Simulation summary

At the PBE level, B1 aluminum nitride (under biaxial strain of -1.5% in the (110) plane) shows an energy relative to the unstrained cell of 8.321 meV/atom and a mean in-plane stress, positive in tension of -10.48 GPa.
According to CHGNet 0.3.0 (machine-learned potential), MgV2O4 [#141] (under biaxial strain of -0.5% in the (001) plane) has an energy relative to the unstrained cell of 0.036 meV/atom and a mean in-plane stress, positive in tension of -0.213 GPa.
According to PBE0@PBE, a two-dimensional structure of cadmium(II) fluoride (CdF2) has a computed band gap of 6.70 eV.
According to GFN1-xTB (tight binding), ordered Ge0.25Si0.75 [#156] (under biaxial strain of +3% in the (0001) plane) has a hole mass (harmonic mean over directions) of 0.318 m_e, an energy relative to the unstrained cell of 20.38 meV/atom and a mean in-plane stress, positive in tension of 4.508 GPa.
At the r2SCAN level, RuIn3 [P42/mnm] shows a mean electron effective mass of 0.67 electron masses.
At the AM05 level, CrMoCN [#160] shows a density of states within about 0.2 eV of the Fermi level of 0.407 states/eV per atom, a mean Fermi velocity of 3.473 10⁵ m/s, a spin polarisation near the Fermi level of -10.72 % and a largest spin moment on one atom of 1.420 μB.
At the PBEsol level, AlSb [F-43m] shows a lattice constant a of 6.157 Å, a density of 4.232 g/cm³, a mean distance to the nearest neighbour of 2.666 Å and a shortest distance from Al to another atom of 2.666 Å. In the lab, it shows a = 6.133 Å and a density of 4.26 g/cm³ (cubic, 298 K).
According to r2SCAN+D3(BJ), AgAl [#187] has a volume of 16.1 Å³ per atom. In the lab, AgAl (R-3m) shows a volume of 17.18 Å³/atom (diffraction).
At the PBEsol level, LaYAl2O6 [#121] ([100] axis strained uniaxially by -1.2%) shows a hole mass (harmonic mean over directions) of 0.986 m_e, an energy relative to the unstrained cell of 1.514 meV/atom and a uniaxial stress, positive in tension of -3.802 GPa.
At the MS2 level, In3Ga3NAs5 [#6] ([001] axis strained uniaxially by +1.6%) shows an energy relative to the unstrained cell of 2.199 meV/atom and a uniaxial stress, positive in tension of 1.932 GPa.
According to WC, YInN2 [#166] has a hole mass (harmonic mean over directions) of 0.642 m_e.
According to GFN1-xTB (tight binding), In6ScBN8 [#111] has an elastic constant C44 of 37.54 GPa.
According to PBEsol, trigonal BaSi2 [P-3m1] (-4.5% biaxial strain in the (0001) plane, other dimensions held) has a density of states within about 0.2 eV of the Fermi level of 0.319 states/eV per atom and a mean Fermi velocity of 5.739 10⁵ m/s.
At the SevenNet-0 (machine-learned potential) level, ZrSiC2 [P63mc] shows a volume of 13.4 Å³ per atom.
According to PBEsol, K2PdC2 [#164] has a density of 2.984 g/cm³, a mean distance to the nearest neighbour of 2.092 Å, a lattice constant a of 5.061 Å, a lattice constant c of 5.233 Å and a mean distance from the K site to its 12 nearest neighbours of 3.345 Å. In experiments on it, a = 5.076 Å (4 K, neutron powder diffraction).
At the MACE-MPA-0 (machine-learned potential) level, nickel(II) selenide (NiSe) [#216] (remark: without LO-TO splitting) shows a highest zone-center phonon frequency of 220 cm⁻¹.
At the PET-OMAD-S (machine-learned potential) level, α-NaOH [Cmcm] (-1.5% uniaxial strain along [100], other dimensions held) (remark: doubtful: it relaxed to a cell whose proportions differ from the given one's by over 8%) shows an energy relative to the unstrained cell of 0.527 meV/atom and a uniaxial stress, positive in tension of -1.271 GPa.
At the PBE level, R8 Si [R-3] (at 5 GPa) shows a lattice constant a of 9.299 Å, a lattice constant c of 5.541 Å, a density of 2.697 g/cm³, a mean distance to the nearest neighbour of 2.340 Å, a shortest distance from Si to its first shell of neighbours of 2.340 Å and a longest distance from Si to its first shell of neighbours of 2.412 Å. Measurements on Si (amorphous) at ambient pressure find a density of 2.3 g/cm³ (298 K).
According to rVV10, Ge2Al2O5 [#164] (using the Ge2Ga2O5 cell parameters) has a mean distance to the nearest neighbour of 2.133 Å and a mean distance from the Al site to its 3 nearest neighbours of 1.909 Å.
At the r2SCAN level, In2PAs [P-4m2] shows a shear modulus (Hill average) of 31.50 GPa, a Young's modulus (Hill average) of 81.01 GPa, an elastic constant C11 of 112.2 GPa, an elastic constant C12 of 27.73 GPa and an elastic constant C13 of 49.26 GPa.
At the PBE level, pyrochlore cadmium pyroniobate (remark: doubtful) shows a hole mass (harmonic mean over directions) of 1.691 m_e.
According to PBE, Ta2Ru2IrCo3 [#12] (remark: doubtful: it includes the strain energy of another functional's geometry) has a formation energy of -0.23 eV per atom.
At the rev-vdW-DF2 level, orthorhombic germanium monoselenide shows a volume of 23.5 Å³ per atom. When GeSe (Pnma) is measured, the volume is 22.91 Å³/atom (diffraction).
According to PBEsol, potassium trifluorostannate(II) (KSnF3) [#221] (remark: without LO-TO splitting) has a highest zone-center phonon frequency of 137 cm⁻¹.